Computed values

r2SCAN predicts that tetragonal CsZn4P3 (No. 123) (-1.2% [001] uniaxial strain) has a volume of 21.3 Å³ per atom. In experiments on unstrained CsZn4P3 (P4/mmm), the volume is 21.56 Å³/atom (200 K, diffraction).
PET-OMat-S (machine-learned potential) predicts that L12 PtCo3 has a volume of 12.2 Å³ per atom.
r2SCAN predicts that MnFe2ZnN (P4/mmm) has a volume of 11.4 Å³ per atom.
HSE06 gives Ca3AlN3 (P4/mmm) a lowest optical phonon at the zone centre (negative if imaginary) of 114.7 cm⁻¹.
MACE-MPA-0 (machine-learned potential) predicts that rhombohedral YTi2 (No. 166) has an elastic constant C44 of 21.71 GPa, a Poisson's ratio (Hill average) of 0.334, a longitudinal speed of sound in a polycrystal of 4.529 km/s, a transverse speed of sound in a polycrystal of 2.262 km/s and an elastic Debye temperature of 273.2 K.
HSE06 gives tetragonal Ti4Al (No. 87) a theoretical band gap of 0.00 eV.
PBEsol predicts that hexagonal CsLiSe (No. 187) has a lattice constant a of 4.418 Å, a lattice constant c of 5.295 Å, a density of 4.059 g/cm³ and a mean distance to the nearest neighbour of 2.926 Å.
BEEF-vdW gives tetragonal Sc2NbGaC (No. 123) (remark: without LO-TO splitting) a highest zone-center phonon frequency of 630 cm⁻¹.